Calculated properties

Q: What does PBEsol give for wurtzite AlP [P63mc] (at 3 GPa)?
A: The unit cell dimension a is 3.820 Å, the cell length c is 6.273 Å, the D_calc is 2.428 g/cc, the average nearest-neighbor distance is 2.341 Å, the minimum distance from Al to its nearest neighbors is 2.341 Å and the maximum distance from Al to its first-shell neighbors is 2.350 Å.
When AlP (sphalerite, F-43m) at ambient pressure is measured, the density is 2.36 g/cm³ (X-ray density).

Q: What does PBEsol give for ScAlGa2O6 [R3]?
A: The directionally averaged hole effective mass (harmonic mean) is 2.088 m₀.

Q: What does TPSS give for ordered In0.5Al0.5As [P-6m2] (remark: doubtful)?
A: The density of electronic states g(E) within roughly 0.2 eV on either side of the Fermi level is 0.277 states/eV per atom.

Task: estimate the PBEsol result for Ge7Si5 [P3m1] (-1.5% biaxial strain in the (10-10) plane).
Answer: elastic strain energy 5.400 meV atom⁻¹ and average in-plane stress (tensile positive) -2.738 GPa

Task: estimate the PET-OMat-S (machine-learned potential) result for ordered Ta0.5Nb1.5AsBi [Pmm2].
Answer: E_f -0.05 eV/atom

Q: What does HSE06@PBE give for a sheet of HgTaSeS2?
A: The theoretical band-gap energy is 2.42 eV.

Task: estimate the LDA result for BeHgZn2Te4 [C2].
Answer: directionally averaged hole effective mass (harmonic mean) 0.178 m₀

Task: estimate the PBE result for Suzuki-type Li6FeCl8.
Answer: highest spin magnetic moment among all atomic sites 3.508 μB

Q: What does GFN1-xTB (tight binding) give for a two-dimensional crystal of MoSe2 (molybdenum diselenide) (biaxial strain ε∥ = -1.5%)?
A: The theoretical band-gap energy is 0.00 eV.

Q: What does LDA give for TiVO4 [I-4m2] ([001] axis strained uniaxially by +3.6%)?
A: The density of electronic states g(E) within roughly 0.2 eV on either side of the Fermi level is 0.582 states/eV per atom, the spin polarization around the Fermi energy is 89.70 % and the highest spin magnetic moment among all atomic sites is 0.730 μB.

Task: estimate the LDA+U result for Ge2CO2 [I-4m2].
Answer: directionally averaged hole effective mass (harmonic mean) 0.617 m₀

Q: What does PBEsol give for ScPb2TaSe6 [Fm-3m]?
A: The minimum optical phonon frequency ω_min at the Γ point (imaginary modes negative) is -124.9 cm⁻¹.

Q: What does r2SCAN give for Sr3Zr2O7 [I4/mmm]?
A: The E_f is -3.46 eV/atom.

Task: estimate the LDA result for CaHfNi2C2 [P-4m2] (-3% biaxial strain in the (001) plane).
Answer: V/N 13.0 Å³ per atom

Q: What does LDA give for a sheet of SnSe?
A: The theoretical lowest direct bandgap is 0.796 eV.

Task: estimate the LDA result for NiAs2 [Fm-3m] (+1% uniaxial strain along [110]).
Answer: theoretical band-gap energy 0.00 eV
As measured, unstrained NiAs2 (β, rammelsbergite, marcasite type, Pnnm) has a band gap of 0.05 eV (ceramic, thermal gap, approximate, from data at 400-500 K, resistivity vs temperature).

Task: estimate the PBE result for SrCaHfAlO6 [F-43m] (biaxially strained by -3% in the (001) plane).
Answer: V/N 11.9 Å³ per atom

Task: estimate the GFN1-xTB (tight binding) result for hcp Cu [P63/mmc] (+2% biaxial strain in the (11-20) plane).
Answer: V/N 14.3 Å³ per atom
Measurements on unstrained Cu (Fm-3m) find a volume of 11.81 Å³/atom (diffraction).

Task: estimate the PBE result for TiNbN2 [P4/mmm] ([100] axis strained uniaxially by +1%).
Answer: theoretical band-gap energy 0.00 eV

Task: estimate the LDA result for CuGeO2 [P4/nmm].
Answer: density of electronic states g(E) within roughly 0.2 eV on either side of the Fermi level 0.321 states/eV per atom

Task: estimate the rev-vdW-DF2 result for PbGe5C2 [P3m1] (at a pressure of 1 GPa).
Answer: V/N 18.6 Å³ per atom

Q: What does GFN1-xTB (tight binding) give for AgCu5I6 [Pm] ([010] axis strained uniaxially by +1.5%)?
A: The theoretical band-gap energy is 2.62 eV.

Q: What does rigid-ion Morse (force field) give for SiO2 [P6222]?
A: The E − E(P1) is -194.4 meV atom⁻¹.

Task: estimate the PET-OMat-S (machine-learned potential) result for Ni2FeMo [P4/mmm].
Answer: V/N 12.2 Å³ per atom

Q: What does PET-MAD-S 1.6 (machine-learned potential) give for Li5Sb [R32] (biaxially strained by -0.8% in the (0001) plane)?
A: The elastic strain energy is 0.381 meV atom⁻¹ and the average in-plane stress (tensile positive) is -0.421 GPa.

Task: estimate the LDA result for diamond-cubic germanium [Fd-3m].
Answer: theoretical lowest direct bandgap 0.301 eV

Q: What does PBE give for B2 ruthenium monosilicide (biaxially strained by -1% in the (001) plane)?
A: The density of electronic states g(E) within roughly 0.2 eV on either side of the Fermi level is 0.115 states/eV per atom.

Task: estimate the PBEsol result for ZrWMo4N6 [P3m1] (at a pressure of 8 GPa).
Answer: V/N 9.9 Å³ per atom

Q: What does r2SCAN give for Ga2Al2SnO8 [C2/m] (biaxially strained by -1% in the (100) plane)?
A: The me* is 0.34 m₀.

Task: estimate the PBEsol result for HfTiSiGe [Pmmm].
Answer: V/N 16.5 Å³ per atom

Q: What does PBEsol give for beta-gallium oxide (biaxially strained by +0.75% in the (010) plane)?
A: The V/N is 10.7 Å³ per atom.
In the lab, unstrained Ga2O3 (C2/m) shows a volume of 10.44 Å³/atom (273 K, diffraction).

Q: What does EAM (force field) give for Al2Mo [Fm-3m]?
A: The minimum optical phonon frequency ω_min at the Γ point (imaginary modes negative) is 167.4 cm⁻¹.